Crystal  Space group  Case  Method  Remark  Result  observed
ScAl₆GaN₈ (scandium aluminum gallium nitride)  P3m1, #156  uniaxial [0001] strain of +3.6%  DFT (r2SCAN)  -  average transverse strain -0.686 %  -
BiTaO₄ (bismuth tantalum oxide)  P2/c, #13  -  DFT (r2SCAN)  -  incompressibility 129 GPa  -
Ba₄Hf₃Se₁₀ (barium hafnium selenide)  I4/mmm, #139  -  hybrid DFT (HSE06)  -  calculated lowest direct band-gap energy E_dir 1.349 eV; directionally averaged hole effective mass (harmonic mean) 0.624 m0  -
Al₂B₃N₄As  Imm2, #44  -  DFT-LDA  -  electronic DOS in a window of about ±0.2 eV centered on the Fermi energy 0.103 states/eV per atom  -
AgPAsN  I212121  -  DFT (r2SCAN)  doubtful  formation energy from the elements 0.03 eV/atom  -
Mg₂Ge₂SbPAs₂  P1, #1  -  DFT (PBEsol)  -  formation energy from the elements -0.18 eV/atom  -
Be₃Hg₂S₃Te₂  I4̄m2, #119  -  PET-MAD-S 1.6 (machine-learned potential)  -  formation energy from the elements -0.53 eV/atom  -
Hf-Ru-Co compound Hf₅Ru₄Co  P4/mmm, #123  -  LDA+SOC  -  calculated bandgap 0.00 eV  -
C₆H₆Te₆  P2₁/c, #14  -  r²SCAN+D3(BJ)  -  mass density 4.166 g/cm³; average nearest-neighbor distance 1.436 Å; unit cell dimension a 9.243 Å; b-axis lattice constant 6.665 Å; lattice parameter c 11.32 Å; interaxial angle β in the conventional cell 105.3 deg  -
monoclinic CBr₄  C2/c, #15  under 4 GPa  DD-RSH-CAM  -  calculated bandgap 4.43 eV  -
SrCuZnAs2  C2  -  DFT (r2SCAN)  -  formation energy from the elements -0.65 eV/atom  -
Ti2Co5NiAl4  I4/mmm  +1% uniaxial strain along [001]  HISS  -  calculated bandgap 0.00 eV  -
ScB₃N₄  Cm, #8  -  GFN1-xTB (tight binding)  -  Voigt–Reuss–Hill shear modulus 50.74 GPa; VRH Young's modulus 130.0 GPa; ν_H 0.281; polycrystalline longitudinal sound velocity 7.366 km s⁻¹; polycrystalline shear wave velocity 4.068 km s⁻¹  -
NaSrHfNbO₆  F4̄3m, #216  -  DFT (PBEsol)  -  formation energy from the elements -2.98 eV/atom  -
AgCuSe₂ (silver copper selenide)  P2₁/c, #14  -  DFT (PBEsol)  -  electronic DOS in a window of about ±0.2 eV centered on the Fermi energy 0.353 states/eV per atom  -
FeRhO₄ (iron rhodium oxide)  Imm2, #44  -  DFT (r2SCAN)  doubtful  formation energy from the elements -1.15 eV/atom  -
C40 WAl₂  -  under 6 GPa  DFT (r2SCAN)  -  volume per atom 14.7 Å³ per atom  -
Ta-W-Al compound Ta₂WAl  P4/mmm, #123  -  PET-MAD-S 1.6 (machine-learned potential)  -  volume per atom 16.7 Å³ per atom  -
Ga4AlP3As2  Imm2  -  PBE0  -  calculated lowest direct band-gap energy E_dir 2.679 eV  -
MoCo2CuAl4  R-3m  -  DFT (r2SCAN)  -  formation energy from the elements -0.24 eV/atom  -
K₄Cd₄As₂BiSb  I4mm, #107  keeping the K₄Mg₄As₂BiSb lattice  DFT (PBEsol)  doubtful: the gap is so narrow that the bands may be crossed or inverted  calculated lowest direct band-gap energy E_dir 0.062 eV  -
RuSi2  Immm  -  DFT-LDA  -  electronic DOS in a window of about ±0.4 eV centered on the Fermi energy 0.218 states/eV per atom  -
SnGe₃Si₁₀  R3m, #160  (0001) biaxial strain, ε = +2%  DFT (PBEsol)  -  electronic DOS in a window of about ±0.4 eV centered on the Fermi energy 0.088 states/eV per atom; strain energy per atom 9.152 meV/atom; half-trace of the in-plane stress tensor (compression negative) 3.432 GPa  -
Mn-Ir-Al compound MnIr₅Al₄  P4/mmm, #123  -  DFT (PBEsol)  -  formation energy from the elements -0.78 eV/atom  -
Ru-Al compound Ru₇Al  I4/mmm, #139  -  hybrid DFT (HSE06)  -  formation energy from the elements 0.01 eV/atom  -
Ba4Mg4AlGa3  I4mm  +1.5% uniaxial strain along [110]  PET-OMat-S (machine-learned potential)  -  volume per atom 31.6 Å³ per atom  -
Al₃N₂Sb  Immm, #71  -  DFT (r2SCAN)  -  volume per atom 14.9 Å³ per atom  -
CoCu8  I4/mmm  -  hybrid DFT (HSE06)  -  electronic DOS in a window of about ±0.2 eV centered on the Fermi energy 0.250 states/eV per atom; spin polarisation in the vicinity of the Fermi level -6.69 %; largest atomic spin magnetic moment 1.958 μB  -
GaSnO₃ (gallium tin oxide)  P3̄1m, #162  -  r²SCAN+D3(BJ)  -  calculated lowest direct band-gap energy E_dir 2.183 eV  -
Gd₂MoO₂ (gadolinium molybdenum oxide)  I4/mmm, #139  -  DFT (PBEsol)  -  formation energy from the elements -1.59 eV/atom  -
tolbachite (CuCl₂)  C2/m, #12  -  DFT-LDA  -  volume per atom 19.5 Å³ per atom  volume = 21.92 Å³/atom (diffraction)
CdO (cadmium oxide)  Fm3̄m, #225  keeping the CaO lattice  DFT (r2SCAN)  -  average nearest-neighbor distance 2.405 Å; average of the 6 shortest interatomic distances from the Cd site 2.405 Å  -